Within MEAM (force field), MnFeNi6 [P4/mmm] (-1% biaxial strain in the (001) plane) is found to have a volume of 11.2 Å³/atom.
Within PBEsol, Ge$_{6}$SeTe$_{5}$ [#8] ((001) in-plane biaxial strain of +2%) (remark: doubtful: the gap is so narrow that the bands may be inverted) is found to have an electron effective mass of 0.22 m_e.
Within r2SCAN, K3NaS2O8 [P-3m1] is found to have a bulk modulus of 38 GPa.
Within PBE, NaAsF$_{6}$ (sodium hexafluoroarsenate) [#225] is found to have a volume of 17.2 Å³/atom.
Within PET-MAD-S 1.6 (machine-learned potential), YAl$_{3}$B$_{2}$N$_{6}$ [#156] (remark: doubtful: it relaxed to a cell whose proportions differ from the given one's by over 8%; without LO-TO splitting) is found to have a highest zone-center phonon of 849 cm-1.
PbGe$_{5}$C$_{6}$ [#156] was studied in PET-MAD-S 1.6 (machine-learned potential), where its shear modulus (Hill average) equals 123.0 GPa, its Young's modulus (Hill average) equals 294.7 GPa, its elastic constant C11 equals 338.6 GPa, its elastic constant C12 equals 84.58 GPa, its elastic constant C13 equals 55.85 GPa and its elastic constant C33 equals 395.6 GPa.
Within PBEsol, Ge$_{5}$C [#119] is found to have a volume of 18.8 Å³/atom.
LiCl [P63mc] was studied in PBE, where its density equals 1.672 g/cm³, its mean distance to the nearest neighbour equals 2.390 Å, its lattice constant a equals 3.933 Å, its lattice constant c equals 6.285 Å and its shortest distance from Li to another atom equals 2.390 Å. Measurements on LiCl (P63mc) find a = 3.852, c = 6.118 Å (film, 223 K, powder X-ray diffraction). Measurements on LiCl (rock-salt, Fm-3m) find a density of 2.068 g/cm³ (298 K).
BeF$_{2}$ (beryllium fluoride) [#225] was studied in GW (G₀W₀@PBE), where its calculated band gap equals 9.61 eV.
Within HSE06, KNbO3 [Pm-3m] (+1% biaxial strain in the (001) plane) is found to have a calculated band gap of 2.68 eV.
BeCd2ZnSe4 [Pm] was studied in PBE, where its mean distance from the Be site to its 4 nearest neighbours equals 2.341 Å.
Within rev-vdW-DF2, MoReSe$_{4}$ [#187] is found to have a lattice constant a of 3.306 Å, a lattice constant c of 12.85 Å, a density of 8.162 g/cm³, a mean distance to the nearest neighbour of 2.537 Å, a shortest distance from Se to its first shell of neighbours of 2.532 Å and a longest distance from Se to its first shell of neighbours of 2.542 Å.
AgGaS2 [Pmn21] was studied in r2SCAN (remark: doubtful: the gap is so narrow that the bands may be crossed or inverted), where its calculated smallest direct gap equals 0.232 eV. Measurements on AgGaS2 (I-42d) find a band gap of 2.56 eV.
Within MACE-MPA-0 (machine-learned potential), Cs$_{2}$MnSnTe$_{4}$ [#70] (uniaxial strain ε = +2.4% along [010]) is found to have a volume of 44.9 Å³/atom. Experimentally, unstrained Cs2MnSnTe4 (Fddd) has a volume of 41.67 Å³/atom (diffraction).
Within PET-OMat-S (machine-learned potential), ordered Cd$_{0.2}$Hg$_{0.8}$Te [#119] is found to have a volume of 36.9 Å³/atom.
Within PET-OMAD-S (machine-learned potential), Y$_{2}$Sc$_{2}$BN$_{5}$ [#139] is found to have a lowest optical phonon at the zone centre (negative if imaginary) of -467.6 cm⁻¹.
ordered Cs$_{0.5}$Na$_{0.5}$F [#166] ((0001) in-plane biaxial strain of +0.5%) was studied in PBE, where its static dielectric constant equals 12.1.
Within PET-OMAD-S (machine-learned potential), ZrPbS [P4/nmm] is found to have a volume of 21.4 Å³/atom.
Within PBEsol, Pd3Zn3SnGe [Pm] (+2.4% biaxial strain in the (001) plane) is found to have a lattice constant a of 4.835 Å, a lattice constant b of 4.577 Å, a lattice constant c of 5.608 Å, a density of 9.461 g/cm³, a mean distance to the nearest neighbour of 2.668 Å and a shortest distance from Ge to its first shell of neighbours of 2.692 Å.
Within PET-MAD-S 1.6 (machine-learned potential), Pb$_{4}$C$_{3}$Ge [#38] is found to have a bulk modulus of 63 GPa.
zinc-blende indium arsenide ((110) in-plane biaxial strain of +2.25%) was studied in PBEsol+D3(BJ)-ATM, where its lowest optical phonon at the zone centre (negative if imaginary) equals 205.8 cm⁻¹.
Within LDA, HfTa2C3 [Immm] (-0.5% biaxial strain in the (001) plane) is found to have a longest distance from Ta to its first shell of neighbours of 2.220 Å and a strain normal to the (001) plane of 0.281 %.
YAgOS [#119] (pressure: 2 GPa) was studied in PET-MAD-S 1.6 (machine-learned potential), where its volume equals 17.6 Å³/atom.
Li$_{2}$SnF$_{6}$ (lithium hexafluorostannate) [#162] (uniaxial strain ε = +1% along [11-20]) was studied in PBE, where its electron effective mass equals 0.81 m_e.
ZrC [F-43m] (on the lattice of SnC) was studied in r2SCAN+rVV10, where its bulk modulus equals 168 GPa. As measured, unstrained ZrC (NaCl type (B1), Fm-3m) has a bulk modulus of 214.2 GPa (298 K, sample density 6.118 g/cm3).
Within LDA, 2H-tungsten ditelluride is found to have a volume of 24.1 Å³/atom.
MgPbSSe [#160] ((11-20) in-plane biaxial strain of -2.4%) was studied in LDA, where its hole mass (harmonic mean over directions) equals 0.248 m_e, its energy relative to the unstrained cell equals 10.12 meV/atom and its mean in-plane stress, positive in tension equals -3.080 GPa.
Within r2SCAN, CaLuVO4 [Aem2] is found to have a magnetic moment of 0.29 μB/atom.
CuPt-ordered In$_{0.5}$Ga$_{0.5}$Sb was studied in r2SCAN+D3(BJ), where its volume equals 31.5 Å³/atom.
CoPtNi$_{2}$Si$_{4}$ [#6] (uniaxial strain ε = +1% along [001]) was studied in r2SCAN, where its density of states within about 0.2 eV of the Fermi level equals 0.264 states/eV per atom, its energy relative to the unstrained cell equals 0.800 meV/atom and its uniaxial stress, positive in tension equals 2.106 GPa.
GaAl2Cl9 [P-3m1] was studied in PBE, where its volume equals 26.4 Å³/atom.
Within PBEsol, cubic HfO2 [Fm-3m] is found to have a formation energy of -3.56 eV/atom. As measured, HfO2 (phase not stated) has a formation enthalpy of -1094 kJ/mol.